First-principles data

DFT (PBEsol) predicts that spinel CdAl2S4 (Fd-3m) has a formation energy from the elements of -1.00 eV/atom.
r2SCAN meta-GGA gives monoclinic Sr2ZrSnO6 (C2/m) a calculated band-gap energy of 4.36 eV.
DFT-LDA predicts that rhombohedral Sb3AsSe3 (R3m) (+2.4% axial strain in the [1-100] direction) has a calculated minimum direct band gap of 1.157 eV.
r2SCAN+D3(BJ) gives trigonal ordered Hf0.5Ti0.5Se2 (P-3m1) (+3% axial strain in the [11-20] direction) a V/N of 23.9 Å³/atom.
SevenNet-l3i5 (machine-learned potential) predicts that monoclinic ordered PtGe0.125Si0.875 (Pm) (-1% axial strain in the [001] direction) has a V/N of 15.6 Å³/atom.
r2SCAN meta-GGA gives Ni2GeSi (P21/m) (-1.6% biaxial strain in the (100) plane) a DOS within ~0.2 eV of E_F of 0.266 states/eV per atom.
HSE06@PBE gives monoclinic ordered GeS0.25Se0.75 (Pm) (remark: doubtful: the step to a band edge, which was taken from another method's bands, may not hold here) a calculated band-gap energy of 1.22 eV. Experimentally, GeS0.25Se0.75 (alloy, Pnma) has a band gap of 1.27 eV (nanostructure, diffuse reflectance).
DFT-LDA gives monoclinic ordered HgSe0.4Te0.6 (C2) (under biaxial strain of -1.5% in the (001) plane) a V/N of 29.9 Å³/atom.
DFT (PBEsol) predicts that cubic magnesium telluride (F-43m) has a V/N of 33.4 Å³/atom. When MgTe (P63mc) is measured, the volume is 33.00 Å³/atom (diffraction).
DFT (PBEsol) predicts that tetragonal Ti2Nb2Co5Ni (P4/mmm) has a DOS within ~0.2 eV of E_F of 1.113 states/eV per atom, a degree of spin polarisation around E_F of 7.51 % and a largest on-site spin moment of 1.077 Bohr magnetons.
HSE06@PBE gives cubic tungsten trioxide (Pm-3m) (under biaxial strain of -0.5% in the (001) plane) a calculated minimum direct band gap of 3.248 eV. In experiments on unstrained WO3 (P21/c), the smallest direct gap is 3.5 eV (direct optical gap, photoelectrochemical).
HSE06@PBE predicts that rhombohedral GaBP2 (R3m) has a calculated minimum direct band gap of 1.989 eV.
PBEsol+U predicts that tetragonal KCoO2 (I-4) (under biaxial strain of +1.5% in the (001) plane) has a largest on-site spin moment of 2.803 Bohr magnetons.
SevenNet-0 (machine-learned potential) predicts that orthorhombic Fe2CoNi5 (Pmmm) (-2.4% equibiaxial strain in (100), other strain components zero) has a ΔE vs. the undeformed cell of 14.01 meV atom⁻¹ and an average in-plane stress (tensile positive) of -8.430 GPa.
DFT (PBEsol) predicts that cubic strontium titanate (-2% axial strain in the [001] direction) has a volumetric mass density of 5.208 g/cm3, a mean nearest-neighbour (NN) spacing of 2.093 Å, a smallest first-neighbour distance of strontium of 2.734 Å, a longest Sr–X distance (X = first-shell neighbor) of 2.768 Å and an average transverse strain of 0.479 %. Measurements on unstrained SrTiO3 (Pm-3m) find a density of 5.123 g/cm³ (298 K).
HSE06@PBE predicts that tetragonal SrSnBr4 (P4/nmm) has a calculated minimum direct band gap of 3.600 eV.